First-principles data

Calculations on Sc substituting for Ta in TaMoS2Se2 in P3m1 (1 in 4) with PBE+D3(BJ) yield a lattice parameter a of 3.314 Å, a lattice parameter c of 12.34 Å, an avg. dopant–NN distance (6 neighbors) of 2.577 Å and a ΔV/V (per-atom volumes) of 1.381 %.

With HSEsol, we obtain for Pb4Se3Te in C2/m, #12 a calculated E_g of 0.73 eV.

With MACE-MPA-0 (machine-learned potential), we obtain for a (010)-oriented Rh2O3(II)-type In2O3 surface (8.4 Å thin film) an E_surf of 1.28 J m⁻².

Calculations on HfS4Ti in P-3m1, #164 with LAK yield a calculated maximum gap around the Fermi energy of 0.546 eV and a calculated HOMO-LUMO energy gap ΔE_HL of 0.546 eV.

Calculations on the (10-10) surface of TiPdGe in P-62m (9.6 Å film) with PET-MAD-S 1.6 (machine-learned potential) yield an E_surf of 1.93 J m⁻².

With GGA-PBEsol, we obtain for Al5Ni4Pt in P4/mmm, #123 a minimum optical phonon frequency ω_min at the Γ point (imaginary modes negative) of 69.37 cm^-1.

With GGA-PBE, we obtain for a C substitutional on N (C(N)) (next to 3 Mo and 3 Nb) in MoN4Nb2Ti in P-3m1, #164 (x_C = 6.25%) a density of states N(E) averaged over approximately E_F ± 0.4 eV of 0.390 states/eV per atom.

Calculations on a Si substitutional on Al (Si(Al)) (next to 6 Ni) in Al6CuNi2Pt in P3m1, #156 (site fraction 1/18) with r²SCAN yield a density of states N(E) averaged over approximately E_F ± 0.4 eV of 0.197 states/eV per atom.

Calculations on a (11-20)-oriented AsCdPSn surface in R3m, #160 (8.5 Å thin film) with GGA-PBEsol yield an ionization energy of 4.93 eV.

With GGA-PBE, we obtain for PtS2 in P-3m1, #164 a calculated E_g of 0.00 eV. Experiment gives PtS2 (P-3m1) a band gap of 0.7 eV (powder, quoted from Hulliger).

With GGA-PBE, we obtain for CdO4Zn3 in Pm, #6 a CBM effective mass of 0.09 m0.

With PET-MAD-S 1.6+D3(BJ) (machine-learned potential), we obtain for a two-dimensional structure of 3R-S2W (2-layer stack) a cleavage energy E_cl of 0.54 J m⁻².

Calculations on a neutral Te vacancy (V(Te)) (5-fold site) in LuTe2 in P4/nmm, #129 (24-atom host supercell) with GGA-PBE (remark: doubtful) yield a density of states N(E) averaged over approximately E_F ± 0.4 eV of 0.306 states/eV per atom.

Calculations on Hg3Se2Te4Zn3 in Cm, #8 with PBEsol+D3(BJ) (remark: doubtful: it includes the strain energy of another functional's geometry) yield a formation energy per atom of -0.22 eV per atom.

With GGA-PBEsol, we obtain for CeCu2Ge2 in I4/mmm, #139 (remark: doubtful) a density of states N(E) averaged over approximately E_F ± 0.2 eV of 1.204 states/eV per atom and a DOS spin polarization near E_F of 64.23 %.

Calculations on a (10-10)-oriented wurtzite CSi surface (H-terminated 13.4 Å slab) with optB88-vdW yield an E_vac − E_CBM of 2.15 eV.